DFT results

[PET-MAD-S 1.6 (machine-learned potential)] GeSn3C4 (R3m): volume = 15.6 Å³/atom
[r2SCAN+rVV10] cubic lanthanum titanium trioxide, +2.4% biaxial strain in the (001) plane: volume = 12.5 Å³/atom; vs measured: unstrained LaTiO3 (Pm-3m): volume = 12.05 Å³/atom (diffraction)